Q: What does HSE12s give for cesium hexachloroselenate(110) surface (space group Fm-3m, No. 225) (14.5-Å-thick slab)?
A: The calculated band gap is 3.57 eV.

Q: What does HSE12 give for Hf2Fe2IrRhIn2 (space group P-4m2, No. 115) (remark: doubtful)?
A: The calculated band gap is 0.86 eV.

Task: estimate the HSE06+D3(BJ) result for lanthanum iodide (space group Cmcm, No. 63).
Answer: calculated band gap 2.68 eV
Experimentally, it has a band gap of 3.3 eV.

Task: estimate the r2SCAN result for a (001) thin film of Fe-Pd-Ni compound Fe2PdNi6 (thickness t ≈ 7 Å (ordered-cell indices), Co substitution at the outermost Ni sites).
Answer: calculated band gap 0.00 eV

Q: What does HSE03 give for TiNb2Si5Ge (space group C2)?
A: The calculated band gap is 0.00 eV.

Task: estimate the HSE06 result for Zr5TiC6 (space group C2/m).
Answer: calculated band gap 0.00 eV

Task: estimate the HSE06+D3 result for a sheet of Tl2O2ClBr (space group Pmm2) (2 layers).
Answer: calculated band gap 1.74 eV

Task: estimate the HSE06 result for TiPo(11-20) surface (space group P6_3/mmc, No. 194) (9.3-Å-thick slab).
Answer: calculated band gap 0.00 eV